Compound & Space group & Theory & Bulk modulus [GPa] & experiment \\
\hline
beta1-Ni3Si & - & optB88-vdW & 210 & - \\
YB6 & Pm-3m & rev-vdW-DF2 & 172 & bulk modulus = 165.9 GPa (cubic CaB6-type, 300 K, synchrotron X-ray diffraction in diamond anvil cell) \\
W & - & DFT-r2SCAN & 325 & bulk modulus = 299 GPa (single crystal, from elastic constants) \\
reedmergnerite (NaSi3BO8) & - & B3LYP, Reuss's bound, as under hydrostatic pressure & 66 & bulk modulus = 69 GPa (reedmergnerite, single crystal, high-pressure X-ray diffraction) \\